Computed values

LuAgS2 (space group I41md) by DFT (r2SCAN) -> D$_{calc}$ 6.85 g/cm³, ΔE vs. competing phases 22 meV/atom, atomization energy per atom 4.77 eV/atom
monoclinic TiSnS$_3$ (space group C2/m) by r²SCAN+rVV10 -> D$_{calc}$ 3.89 g/cm³, atomization energy per atom 4.60 eV/atom
KCoO2 (space group I-42d) by DFT-PBEsol -> mean atomic volume 14 A^3/atom; vs measured: KCoO2 (P4/nmm): volume 14.36 Å³/atom (diffraction)
rhombohedral KMnWF$_6$ (space group R3) by PBE with spin-orbit coupling in second variation -> magnetocrystalline anisotropy constant K (PBE) 2.48 MJ/m³, magnetocrystalline anisotropy energy per magnetic atom (PBE) 1.110 meV, μ$_{orb}$(PBE) of the highest-moment atom 0.017 Bohr magnetons
CsBe4P3 (space group P4/mmm) by DFT (r2SCAN) -> D$_{calc}$ 3.17 g/cm³, ΔE vs. competing phases -29 meV/atom, atomization energy per atom 3.72 eV/atom
BaMgZnN2 (space group P-3m1) by hybrid DFT (HSE06) -> calculated E$_{gap}$ 1.8 eV
rhombohedral BaAl$_2$O(BO$_3$)$_2$ (space group R32) by DFT (r2SCAN) -> modulus of elasticity in shear 29 GPa, modulus of elasticity in tension 80 GPa
tetragonal PaRu$_2$OsB (space group P4/mmm) by DFT (r2SCAN) -> formation energy per atom -0.6 eV/atom
alpha-BiB3O6 (space group C2) by HSE06 with spin-orbit coupling -> calculated E$_{gap}$ 4.9 eV; vs measured: band gap 4.55 eV (single crystal)
monoclinic AlSi$_2$P$_5$ (space group P2$_1$) by DFT (r2SCAN) -> formation energy per atom -0.3 eV/atom
scheelite-type rubidium pertechnetate (space group I4$_1$/a) by DFT (r2SCAN) -> D$_{calc}$ 3.66 g/cm³, ΔE vs. competing phases -154 meV/atom, atomization energy per atom 4.91 eV/atom
monoclinic PdPt$_2$Cl$_6$ (space group C2/m) by hybrid DFT (HSE06) -> calculated E$_{gap}$ 2.0 eV
tetragonal PdCr$_2$O$_6$ (space group P4$_2$/mnm) by DFT-PBE -> calculated E$_{gap}$ 0.0 eV
Cs4MnS4 (space group P-1) by DFT (r2SCAN) -> formation energy per atom -1.2 eV/atom
hexagonal CeTlPb (space group P6$_3$/mmc) by DFT-PBE -> total magnetic moment per atom 0.0 Bohr magnetons per atom
monoclinic Ge$_3$O$_4$F$_4$ (space group Pm) by r²SCAN+rVV10 -> B$_0$ 49 GPa
orthorhombic monocalcium ferrite (CaFe$_2$O$_4$) (space group Cmc2$_1$) by r²SCAN+U -> mean atomic volume 13 A^3/atom
CeMn2Si2 (space group #139) by DFT (r2SCAN) -> maximum on-site magnetic moment 3.40 Bohr magnetons, abs(P(E$_F$)) 0.0 %
tetragonal Cs$_2$BaSrBi$_2$ (space group P4/nmm) by r²SCAN+rVV10 -> formation energy per atom -0.9 eV/atom
ZrTiAl (space group P63/mmc) by DFT-PBEsol -> total magnetic moment per atom 0.0 Bohr magnetons per atom
Eu2BiAs (space group R-3m) by DFT (r2SCAN) -> D$_{calc}$ 7.70 g/cm³, ΔE vs. competing phases 73 meV/atom, atomization energy per atom 3.51 eV/atom, D(E$_F$) 1.48 per eV per atom
orthorhombic Ca$_3$AlAs$_3$ (space group Pnma) by DFT (r2SCAN) -> mean atomic volume 25 A^3/atom
cubic Mg$_4$Ru$_7$As$_6$ (space group Im$\bar{3}$m) by DFT-PBE -> total magnetic moment per atom 0.1 Bohr magnetons per atom
cubic Ni$_3$Sb$_4$O$_6$F$_6$ (space group I$\bar{4}$3m) by r²SCAN+U -> total magnetic moment per atom 0.0 Bohr magnetons per atom
triclinic Mn$_2$FeO$_6$ (space group P1) by r²SCAN+U (remark: the magnetic order is undecided) -> maximum on-site magnetic moment 3.85 Bohr magnetons, saturation magnetization 0.00 T, energy by which FM order is favored over the best competing order -20.7 meV per magnetic atom
hexagonal KBeSb (space group P6$_3$/mmc) by hybrid DFT (HSE06) -> calculated E$_{gap}$ 1.4 eV
tetragonal U$_2$N$_2$Te (space group I4/mmm) by r²SCAN+rVV10 -> calculated E$_{gap}$ 0.0 eV
rhombohedral Zr$_6$Fe$_{14}$Co$_8$Zn (space group R3m) by DFT (r2SCAN) -> D$_{calc}$ 7.79 g/cm³, ΔE vs. competing phases 55 meV/atom, atomization energy per atom 4.96 eV/atom, D(E$_F$) 0.87 per eV per atom
rhombohedral CaNi(CN)$_2$ (space group R$\bar{3}$m) by PET-MAD, harmonic (on a structure that the potential relaxed and DFT didn't) -> wavenumber of the lowest-lying q = 0 optical phonon computed with an ML potential (negative for an unstable mode) 60 cm-1, ML-potential frequency of the top Gamma-point phonon excluding the LO shift 1935 cm-1, lowest cell-doubling zone-boundary phonon frequency (MLIP, imaginary modes shown as negative) -86 cm-1, imaginary soft-mode frequency from an ML potential (most negative value, 0 if none) -86 cm-1, maximum phonon frequency (machine-learning potential) 1935 cm-1
orthorhombic Tb$_2$PtAuZn$_2$ (space group Pmc2$_1$) by DFT-PBE -> formation energy per atom -0.8 eV/atom
rhombohedral Ba$_2$Pb(OH)$_6$ (space group R$\bar{3}$) by r²SCAN+rVV10 -> total magnetic moment per atom 0.0 Bohr magnetons per atom
Co2(AsO4)F (space group I41/amd) by r²SCAN+U -> total magnetic moment per atom 0.0 Bohr magnetons per atom